DFT results

1. MnFe$_6$Ge$_6$ (P6/mmm), (10-11) slab, 3.8 Å thick: r2SCAN meta-GGA magnetization M 1.4 Bohr magnetons per atom
2. 1T-TiSe2 (P-3m1), Ca substituting for Ti, 1 in 9: HSE06 hybrid DFT (remark: doubtful: it includes the strain energy of another functional's geometry) energy of substitution 1.8 eV
3. TiRh$_2$Al (I4/mmm), neutral Ti vacancy defect (VTi), simulation box of 32 atoms: GGA-PBEsol DOS near E$_F$ (about ±0.4 eV) 0.409 states/eV per atom
4. CuAl2-type AgIn$_2$, Ir-for-In substitution (IrIn), 1 in every 16 substituted: MACE-MPA-0 (machine-learned potential) energy of substitution 0.6 eV
5. W$_3$Au (Fm-3m): GGA-PBEsol (remark: doubtful: the cell and its end members may not have kept one structure) mixing enthalpy (reference states: W and Au, both in space group Im-3m) 542.3 meV/atom
6. V$_3$Cr$_3$Ge$_2$ (R32): HSE06 hybrid DFT DOS near E$_F$ (about ±0.4 eV) 0.379 states/eV per atom
7. Nb$_2$VC$_2$ (C2/m), (001) slab, 16.5 Å thick: PET-MAD-S 1.6 (machine-learned potential) surface energy per unit area 2.8 J/m²
8. AgInTe2 (P21): DFT-LDA calculated band gap E$_g$ 0.0 eV [observed: AgInTe2 (I-42d): band gap = 0.96 eV]